First-principles data

We ran Boltzmann equation in r2SCAN+U on FeAgGe2O6 (space group C2/c, monoclinic) (temperature: 300) (remark: without scattering by spins) and found that its κl,avg at T = 300 K from r²SCAN+U is 2.15 W m⁻¹ K⁻¹, its κ_lat along the lowest-conductivity axis (T = 300 K, BTE, r²SCAN+U) is 1.98 W m⁻¹ K⁻¹ and its r2SCAN+U Boltzmann-transport phonon thermal conductivity anisotropy factor (highest/lowest direction) at T = 300 K is 1.24. When InLi3P2 (space group P42/nmc, tetragonal) is calculated with HSE, the cell volume per atom is 18 Å3/atom. When Be5Cu5Pd2 (space group P4/mmm, tetragonal) is calculated with r²SCAN, the ΔHf is -0.2 eV atom⁻¹. We ran r2SCANh on TaTiNdO6 (space group Pc, monoclinic) (remark: 4f levels left out) and found that its calculated energy band gap is 4.9 eV. We ran GGA-PBEsol on K4AgAu (space group I422) and found that its net magnetization is 0.0 μB per atom. We ran r2SCAN+rVV10 on WO2 (space group Pbcn, orthorhombic) and found that its cell volume per atom is 11 Å3/atom. Experimentally, WO2 (P21/c) has a volume of 11.09 Å³/atom (diffraction). When AlBiLuTe3 (space group P-3m1, trigonal) is calculated with r2SCAN+D4, the ΔHf is -0.8 eV atom⁻¹. We ran Boltzmann equation in PET-MAD, on a structure that the potential relaxed and DFT didn't on MgAg2GeTe4 (space group I-42m, tetragonal) (temperature: 300) and found that its relative coherence contribution to the lattice thermal conductivity at 300 K (BTE, machine-learned potential) is 5.01 %, its proportion of heat-carrying phonon scattering due to 4-phonon interactions at 300 K (Peierls-Boltzmann equation, machine-learning force field) is 24.2 %, its Λ at κ_cum/κL = 0.5 (MLP-based phonon BTE, 300 K) is 49.9 nm, its κ_lat (a axis, 300 K, MLIP-BTE) is 1.69 W m⁻¹ K⁻¹, its lattice thermal conductivity along the b axis at 300 K from the Boltzmann transport equation with a machine-learning potential is 1.69 W m⁻¹ K⁻¹ and its c-axis lattice thermal conductivity at 300 K from the Boltzmann transport equation with a machine-learned potential is 1.53 W m⁻¹ K⁻¹. When AlGa2Lu (space group Cmcm, orthorhombic) is calculated with r²SCAN, the crystallographic density Dx is 7.74 g/cm^3, the signed distance to the hull of all other phases (positive above) is 11 meV per atom, the crystal binding energy relative to isolated atoms is 3.86 eV atom⁻¹ and the electronic density of states at the Fermi level N(EF) is 0.26 per eV per atom. We ran phonons at Γ and the response to a field (r2SCAN+rVV10) on Mg3Sb2 (space group I-42d, tetragonal) (temperature: 300, bands: hse06, carriers: electrons, doping: 19) and found that its AMSET input static dielectric constant ε0 is 12.7 and its effective PO phonon energy ħω_PO is 32 meV. We ran r2SCAN+DMFT at 600 K with no U on the anions on V4CaO9 (space group P4/n, tetragonal) and found that its E(α = 5 μm⁻¹) in DMFT (insulator) is 1.7 eV, its fraction of incident solar energy absorbed by the 200 nm insulating layer in DMFT is 38 %, its DMFT absorption coefficient at 633 nm is 4.4 per μm, its DMFT reflectance at 633 nm is 14 % and its PM-state gap in the DMFT optical-response calculation is 1.4 eV. We ran the Bethe-Salpeter equation for an X-ray absorption spectrum (on r2SCAN's bands) on RuCO3 (space group R-3c, rhombohedral) and found that its BSE-calculated cross-section σ at the first peak of the oxygen K-edge NEXAFS spectrum is 1.85 Mb. When MgLi3Si4 (space group C2, monoclinic) is calculated with r²SCAN, the ΔHf is -0.1 eV atom⁻¹. We ran r²SCAN on SrAl2O7B2 (space group R-3c, rhombohedral) (remark: without LO-TO splitting) and found that its ω_max(Γ) is 1287 1/cm. When rocksalt ZrN is calculated with r2SCAN+rVV10, the bulk elastic modulus is 269 GPa. Experiment gives it a bulk modulus of 216 GPa (single crystal, from measured single-crystal elastic constants). When the (131) face of GaCo4Y (space group Cmmm, orthorhombic) is calculated with r²SCAN, the surface formation energy is 1.9 J/m2.